lithium hydrogen selenide (Ama2, orthorhombic) by r²SCAN+rVV10 -> mean atomic volume 17.9 Å³/atom
lanthanum molybdenum oxide La2MoO6 (I-42m, tetragonal) by PBE -> mean atomic volume 16.8 Å³/atom [lab value: volume = 14.85 Å³/atom (diffraction)]